{"compound": "TlCu₂InCl₆", "space_group": "R-3, no. 148", "system": "at 1 gigapascals", "method": "vdW-DF-cx", "remark": "doubtful: it relaxed to a cell whose proportions differ from the given one's by over 8%", "atomic volume [Å³ per atom]": 25.4}
{"compound": "Mo₃Al", "space_group": "Cmcm, no. 63", "method": "SevenNet-l3i5 (machine-learned potential)", "remark": "without LO-TO splitting", "highest optical phonon frequency at Γ [cm^-1]": 301}
{"compound": "IrGaGe", "space_group": "F-43m, no. 216", "system": "constrained to the CoGaGe lattice", "method": "SevenNet-l3i5 (machine-learned potential)", "lowest zone-center optical phonon frequency (negative if imaginary) [cm^-1]": 207.6}
{"compound": "LaTi₂Ir₃", "space_group": "P4/mmm, no. 123", "method": "DFT-HSE06", "c44 [GPa]": 83.29, "Poisson's ratio (Voigt–Reuss–Hill average)": 0.280, "polycrystalline P-wave velocity [km/s]": 4.869, "transverse acoustic velocity vT in polycrystalline form [km/s]": 2.692, "Debye temperature from elastic wave velocities [K]": 347.1}
{"compound": "SrMg₅Pd₂", "space_group": "Immm, no. 71", "method": "SevenNet-0 (machine-learned potential)", "arithmetic mean of the Voigt and Reuss shear moduli [GPa]": 17.24, "Young's modulus (Voigt–Reuss–Hill average) [GPa]": 45.96, "Poisson's ratio (Voigt–Reuss–Hill average)": 0.333, "polycrystalline P-wave velocity [km/s]": 4.259, "transverse acoustic velocity vT in polycrystalline form [km/s]": 2.132, "Debye temperature from elastic wave velocities [K]": 250.1}
{"compound": "ordered AlP₀.₈Sb₀.₂", "space_group": "R3m, no. 160", "method": "DFT-HSE06", "calculated Eg (direct) [eV]": 1.405}
{"compound": "CdPbGeO₄", "space_group": "Pmc2₁, no. 26", "system": "biaxially strained by +1.6% in the (100) plane, cell otherwise fixed", "method": "DFT-PBEsol", "mean density of states in a window of roughly ±0.4 eV centred on EF [states/eV per atom]": 0.137, "elastic strain energy [meV atom⁻¹]": 2.681, "mean in-plane stress (negative in compression) [GPa]": 1.894}
{"compound": "ordered BeZn₀.₅Cd₀.₅Se₂", "space_group": "I-4, no. 82", "method": "DFT-HSE06", "calculated band-gap energy [eV]": 3.19}
{"compound": "Ba₂H₃Br", "space_group": "P-3m1, no. 164", "system": "under +1.5% shear between [11-20] and [1-100]", "method": "DFT-PBEsol", "static dielectric constant κ": 10.9}
{"compound": "Hf₂PtSe₄Te₂", "space_group": "P3m1, no. 156", "method": "rVV10", "atomic volume [Å³ per atom]": 26.6}
{"compound": "RhCu₂Al₃", "space_group": "Cmmm, no. 65", "method": "DFT-PBEsol", "mean density of states in a window of roughly ±0.2 eV centred on EF [states/eV per atom]": 0.214, "arithmetic mean of the Voigt and Reuss shear moduli [GPa]": 72.38, "Young's modulus (Voigt–Reuss–Hill average) [GPa]": 188.4, "⟨ρλ⟩ (orientational average) [10⁻¹⁶ Ω m²]": 14.72, "Poisson's ratio (Voigt–Reuss–Hill average)": 0.301, "polycrystalline P-wave velocity [km/s]": 6.197}
{"compound": "ZnIn₂SiO₆", "space_group": "R3, no. 146", "method": "MACE-MPA-0 (machine-learned potential)", "remark": "without LO-TO splitting", "highest optical phonon frequency at Γ [cm^-1]": 672}
{"compound": "gold (Au)", "space_group": "R-3m, no. 166", "method": "optPBE-vdW", "calculated band-gap energy [eV]": 0.00, "measured": "Au (Fm-3m): band gap = 0 eV (a metal, no gap)"}
{"compound": "potassium yttrium tetrafluoride (KYF₄)", "space_group": "P4/mmm, no. 123", "method": "DFT-r2SCAN", "density ρ [g cm⁻³]": 3.731, "⟨dNN⟩ [Å]": 2.354, "lattice parameter a [Å]": 3.837, "unit cell dimension c [Å]": 6.165, "average distance from the K site to its 8 nearest neighbors [Å]": 2.647, "measured": "KYF4 (phase not stated): density = 3.6 g/cm³"}
{"compound": "ScNbO4", "space_group": "Cmc21", "method": "DFT-PBEsol", "ΔEf [eV per atom]": -3.03}
{"compound": "FeCo2Ga", "space_group": "Fm-3m", "method": "DFT-HSE06", "calculated band-gap energy [eV]": 0.00, "measured": "band gap = 0 eV (metallic, no gap)"}
{"compound": "YScSeS", "space_group": "Pm, no. 6", "method": "DFT (LDA)", "mean density of states in a window of roughly ±0.4 eV centred on EF [states/eV per atom]": 0.447}
{"compound": "MgNbVO₂F₈", "space_group": "Cm, no. 8", "method": "HSE06+D3(BJ)", "remark": "without LO-TO splitting", "highest optical phonon frequency at Γ [cm^-1]": 1177}
{"compound": "CsCl₃", "space_group": "R-3m, no. 166", "method": "AM05", "electron effective mass m* [m_0]": 1.04}
{"compound": "BaRaCaSeO₆", "space_group": "F-43m, no. 216", "method": "DFT-PBEsol", "remark": "doubtful", "direction-averaged hole mass mh (harmonic mean) [m_0]": 1.841}
{"compound": "tellurium(IV) oxide (TeO₂)", "space_group": "Fdd2, no. 43", "system": "-1% uniaxial deformation along [010]", "method": "DFT-HSE06", "calculated band-gap energy [eV]": 4.45, "measured": "unstrained TeO2 (P41212): band gap = 3.58 eV (powder, 295 K, diffuse reflectance)"}
{"compound": "V2MoO8", "space_group": "Cmm2", "system": "+2% biaxial strain in the (001) plane", "method": "CHGNet 0.3.0 (machine-learned potential)", "atomic volume [Å³ per atom]": 13.8, "measured": "unstrained V2MoO8 (Cmm2): volume = 13.18 Å³/atom (diffraction)"}
{"compound": "LiLa₂CuO₂S₂", "space_group": "P-4m2, no. 115", "method": "DFT-PBEsol", "calculated Eg (direct) [eV]": 2.037}
{"compound": "ordered Ga₀.₂₅Al₀.₇₅N", "space_group": "P3m1, no. 156", "system": "+0.75% uniaxial deformation along [0001]", "method": "DFT-PBEsol", "atomic volume [Å³ per atom]": 10.8}